Computed values

Crystal	Space group	Case	experiment	Functional	Remark	Result
α-dimanganese trioxide	Pbca, orthorhombic	-	ordered moment 3.3 μB (for Mn, 2 K, neutron powder diffraction)	r2SCANh	-	Mn spin moment 3.36 μ_B
spinel-type zinc potassium cyanide	-	-	-	HSE06+D3	-	C33 26.8 GPa; C44 3.0 GPa; C66 3.0 GPa
AsNb2Rb3Se11	Cc, monoclinic	on the r2SCAN+rVV10 structure	-	mBJ	-	computed VBM–CBM gap 1.60 eV
L12 Pt3Y	-	-	a = 4.075 Å (ordered Cu3Au type)	r2SCAN0	-	unit-cell parameter a 4.075 Å
CABB	Fm-3m, cubic	-	-	PBE	-	E_f -1.15 eV/atom
cubic Cs2F6KMn	-	-	-	SCAN	-	total magnetic moment per atom 0.40 μB per atom
tantalum(III) chloride	C2/m, monoclinic	-	TaCl3 (phase not stated): formation enthalpy -130.5 kcal/mol (298 K)	LDA	-	E_f -1.44 eV/atom
C40 CrSi2	P6222	-	smallest direct gap 0.67 eV (optical absorption)	r2SCAN+D3	-	computed min. direct gap 0.81 eV
A15 Cr3Ir	-	-	-	PBE	-	Cr spin moment 1.04 μ_B
α-lithia	-	-	volume 8.19 Å³/atom (diffraction)	optB86b-vdW	-	mean atomic volume 8.1 Å3/atom
hexagonal GaMnPt	-	-	volume 15.08 Å³/atom (diffraction)	OFR2	-	mean atomic volume 14.6 Å3/atom
ilmenite-type cobalt metatitanate	-	on the r2SCAN+rVV10 structure	-	HSE06	on the structure from r²SCAN+rVV10, of the electrons alone, at long wavelengths	real part of the refractive index 2.30; optical anisotropy Δn 0.176
spinel mercury thioindate	-	-	a = 10.812 Å (spinel)	SCAN	-	unit-cell parameter a 10.911 Å
spinel zinc thiochromite	-	-	-	BEEF-vdW	-	computed min. direct gap 0.84 eV
chalcopyrite silver aluminum disulfide	-	-	-	LAK	-	E_f -0.98 eV/atom
In2BP3O12	P63/m	on the r2SCAN structure	-	DD-RSH-CAM with spin-orbit coupling	-	computed min. direct gap 8.67 eV
Cu2InMn	Fm-3m, cubic	-	saturation moment per atom 1 μB (moment per Mn)	LDA	-	total magnetic moment per atom 0.87 μB per atom
aluminum oxide chloride	Pmmn, orthorhombic	-	formation enthalpy -794.8 kJ/mol (powder, 298 K, solution calorimetry)	r2SCAN	-	E_f -2.64 eV/atom
dimolybdenum trisulfide	P21/m, monoclinic	-	formation enthalpy -410.2 kJ/mol (298 K)	optB86b-vdW	-	E_f -0.80 eV/atom
Ti2Ag	I4/mmm	-	formation enthalpy -6.901 kJ/mol (powder, direct synthesis calorimetry)	PBEsol	-	E_f -0.07 eV/atom
potassium red bronze (KMo3O9)	-	on the r2SCAN+U structure	-	HSE06	-	computed VBM–CBM gap 1.01 eV
rock-salt MnO	Fm-3m	-	highest zone-centre phonon 267.8 cm⁻¹ (rock salt, paramagnetic, single crystal, 300 K, inelastic neutron scattering)	r2SCAN+rVV10	without LO-TO splitting	top zone-centre optical mode 245 cm-1
GdRh2Si2	I4/mmm, tetragonal	-	-	r2SCANh	-	θ_Debye 464 K
CsCl-type AgLa	-	-	a = 3.792 Å (1.8 K, neutron diffraction)	BLYP	-	unit-cell parameter a 3.910 Å
C15 Fe2Lu	-	-	ordered moment 1.69 μB (polycrystal, for Fe, 4.2 K, 57Fe spin-echo NMR)	HSE06+D3	-	Lu spin moment 0.55 μ_B; Fe spin moment 2.93 μ_B
copper sulphate	Pnma, orthorhombic	-	-	HSEsol	-	ion-clamped dielectric constant 3.03
B2 CdTm	-	-	a = 3.663 Å (CsCl type, 298 K)	r2SCAN+D3	-	unit-cell parameter a 3.644 Å
B3Ba6S12Sb	P21/c, monoclinic	-	-	rVV10	-	E_f -1.52 eV/atom
lithium magnesium orthophosphate	Pnma, orthorhombic	-	volume 10.05 Å³/atom (diffraction)	PBE0	-	mean atomic volume 10.0 Å3/atom
P2S6Sn	R3, rhombohedral	-	-	vdW-DF-cx	-	E_f -0.30 eV/atom
dilithium molybdate	R-3, rhombohedral	-	-	HSE06+D3	-	computed min. direct gap 6.16 eV
Heusler Co2MnSi	-	-	volume 11.09 Å³/atom (diffraction)	HSE06+D3	-	mean atomic volume 10.6 Å3/atom